{"formula": "LaPrCl6", "sg": "P-6, no. 174", "case": "+0.8% biaxial strain in the (0001) plane", "xc": "HSE06 hybrid DFT", "max. atomic spin moment ms [μ_B]": 1.905}
{"formula": "EuPd2Ge2", "sg": "P4/nmm, no. 129", "case": "+1.5% biaxial strain in the (110) plane, other dimensions held", "xc": "DFT (PBE)", "max. atomic spin moment ms [μ_B]": 6.499, "E(ε) − E(0) [meV per atom]": 4.958, "⟨σ∥⟩ (tension positive) [GPa]": 2.853}
{"formula": "Eu2Pt9Ga", "sg": "Cmmm, no. 65", "xc": "PBE+U", "max. atomic spin moment ms [μ_B]": 6.650}
{"formula": "V3Co3AsP", "sg": "C2, no. 5", "xc": "DFT (PBE)", "max. atomic spin moment ms [μ_B]": 0.240}
{"formula": "CdMnTe2", "sg": "Cm, no. 8", "case": "+2.25% shear strain between [100] and [010]", "xc": "rSCAN", "max. atomic spin moment ms [μ_B]": 4.213}
{"formula": "Gd3Ir4As4", "sg": "I-43m, no. 217", "xc": "PBE+U", "max. atomic spin moment ms [μ_B]": 6.990}
{"formula": "ordered VS0.5Se1.5", "sg": "P3m1, no. 156", "xc": "HSE06 hybrid DFT", "max. atomic spin moment ms [μ_B]": 1.238}
{"formula": "ZnMn2O4", "sg": "I41/a", "xc": "DFT (PBEsol)", "remark": "not the ground state", "max. atomic spin moment ms [μ_B]": 3.614}
{"formula": "MnZnOS", "sg": "P3m1, no. 156", "case": "-2.25% uniaxial strain along [0001]", "xc": "LDA+U", "max. atomic spin moment ms [μ_B]": 4.523}
{"formula": "La2ZnMo3O10", "sg": "I-4m2", "xc": "DFT (PBE)", "remark": "doubtful", "max. atomic spin moment ms [μ_B]": 0.634}
{"formula": "In2MnF4", "sg": "I4/mmm, no. 139", "xc": "LDA+U", "max. atomic spin moment ms [μ_B]": 4.192}
{"formula": "Na2MnFeF7", "sg": "Imma, no. 74", "xc": "PBE+U", "max. atomic spin moment ms [μ_B]": 4.640}
{"formula": "vanadium(IV) oxide(B)", "sg": "C2/m, no. 12", "xc": "HSEsol", "max. atomic spin moment ms [μ_B]": 0.820}
{"formula": "Sr2AuCrO4", "sg": "P4/mmm, no. 123", "xc": "DFT (PBE)", "remark": "not the ground state", "max. atomic spin moment ms [μ_B]": 3.028}
{"formula": "RbLiFeO2", "sg": "C2/m, no. 12", "xc": "PBE+U", "max. atomic spin moment ms [μ_B]": 3.670}
{"formula": "HfTi2VO8", "sg": "Pm", "case": "+2.4% uniaxial strain along [100]", "xc": "DFT (PBEsol)", "max. atomic spin moment ms [μ_B]": 0.734, "E(ε) − E(0) [meV per atom]": 2.717, "σ (uniaxial, tension positive) [GPa]": 3.456}
{"formula": "Ti3VO8", "sg": "Immm", "case": "+1% uniaxial strain along [010]", "xc": "WC", "max. atomic spin moment ms [μ_B]": 0.697}
{"formula": "β-manganese(II) pyrovanadate", "sg": "C2/m, no. 12", "observed": "Mn2V2O7 (alpha, triclinic, P-1): ordered moment = 5.19 μB (single crystal, for Mn, 4 K, single-crystal neutron diffraction refinement)", "xc": "PW91", "max. atomic spin moment ms [μ_B]": 4.148}
{"formula": "Sc2RuFeO6", "sg": "C2/m, no. 12", "xc": "HSE06 hybrid DFT", "max. atomic spin moment ms [μ_B]": 4.047}
{"formula": "KCrS2 (potassium chromium disulfide)", "sg": "R-3m, no. 166", "case": "spins ferromagnetic", "observed": "KCrS2 (R-3m): ordered moment = 3.04 μB (for Cr, by neutron scattering)", "xc": "PBEsol+U", "max. atomic spin moment ms [μ_B]": 3.130}
{"formula": "Zn3FeBr8", "case": "2D sheet", "xc": "HSE06 hybrid DFT", "max. atomic spin moment ms [μ_B]": 3.635}
{"formula": "Ba3RhCrO6", "sg": "R-3c", "xc": "r2SCAN meta-GGA", "max. atomic spin moment ms [μ_B]": 2.890}
{"formula": "layered perovskite dirubidium manganese tetrafluoride", "xc": "DFT (PBE)", "max. atomic spin moment ms [μ_B]": 4.499}
{"formula": "WVS3Se", "sg": "P3m1, no. 156", "xc": "HSE06 hybrid DFT", "max. atomic spin moment ms [μ_B]": 1.025}
{"formula": "K3CrF6", "sg": "Fm-3m", "xc": "PBE+U", "max. atomic spin moment ms [μ_B]": 2.910}
{"formula": "CuMn2AsSe4", "sg": "Cm", "case": "+2% biaxial strain in the (001) plane", "xc": "DFT-LDA", "max. atomic spin moment ms [μ_B]": 4.322}
{"formula": "cubic bismuth iron oxide", "observed": "BiFeO3 (perovskite, R3c): ordered moment = 3.7 μB (for Fe, neutron diffraction)", "xc": "HSE06 hybrid DFT", "max. atomic spin moment ms [μ_B]": 3.979}
{"formula": "MgNi4O5", "sg": "P4/mmm, no. 123", "xc": "r2SCAN meta-GGA", "max. atomic spin moment ms [μ_B]": 1.680}
{"formula": "Gd3Au2HgGa8", "sg": "Immm, no. 71", "xc": "PBE+U", "max. atomic spin moment ms [μ_B]": 6.950}
{"formula": "La3Fe5GeO14", "sg": "P3, no. 143", "xc": "PBE+U", "max. atomic spin moment ms [μ_B]": 4.240}
{"formula": "Cr2S3O10", "sg": "P21/m, no. 11", "xc": "PBE+U", "max. atomic spin moment ms [μ_B]": 3.760}
{"formula": "Li3SbNi2O6", "sg": "C2/c, no. 15", "case": "+1.5% biaxial strain in the (100) plane, other dimensions held", "observed": "unstrained Li3SbNi2O6 (C2/m): ordered moment = 1.62 μB (for Ni, low-temperature neutron powder diffraction)", "xc": "DFT (PBE)", "max. atomic spin moment ms [μ_B]": 1.536, "E(ε) − E(0) [meV per atom]": 3.624, "⟨σ∥⟩ (tension positive) [GPa]": 4.268}